Simulation summary

With HSE06 hybrid DFT, we obtain for Y2BiTe (R-3m) (remark: without LO-TO splitting) a highest-frequency Γ mode without LO–TO splitting of 163 cm^-1.

With DFT (PBEsol), we obtain for Zr3TaN (Pm-3m) a computed E_g of 0.00 eV.

With r2SCAN meta-GGA, we obtain for CuCd2InSe4 (Cm) a cell volume per atom of 26.7 Å^3/atom.

Calculations on MnCoRuSn (Pmmm) with OFR2 yield a cell volume per atom of 14.0 Å^3/atom.

With r2SCAN+D3(BJ)-ATM, we obtain for BiAs3S2Te4 (R3m) a harmonic mean of the directional hole effective masses of 0.246 m_e.

With HSE06 hybrid DFT, we obtain for Mg4ZnSe5 (I4/m) a computed E_g of 1.87 eV.

Calculations on bromellite (BeO) (+2% biaxial strain in (10-10), no Poisson relaxation) with PET-MAD-S 1.6 (machine-learned potential) yield a strain energy of 9.097 meV per atom and a half-trace of the in-plane stress tensor (compression negative) of 10.15 GPa.

With r2SCAN+rVV10, we obtain for CdPtSn2O6 (Cmmm) (at 3 GPa) an electronic DOS in a window of about ±0.2 eV centered on the Fermi energy of 0.060 states/eV per atom.

With HSE06 hybrid DFT, we obtain for Hf2Bi (I4/mmm) a cell volume per atom of 23.4 Å^3/atom.

With DFT (PBEsol), we obtain for Al5Si (Cmmm) an electronic DOS in a window of about ±0.2 eV centered on the Fermi energy of 0.400 states/eV per atom.

With r2SCAN meta-GGA, we obtain for MnPtF6 (R-3) a cell volume per atom of 13.3 Å^3/atom. Experiment gives MnPtF6 (R-3) a volume of 13.30 Å³/atom (diffraction).

With r2SCAN meta-GGA, we obtain for Cu2CdGeSe3Te (Cm) a heat of formation of -0.36 eV atom⁻¹.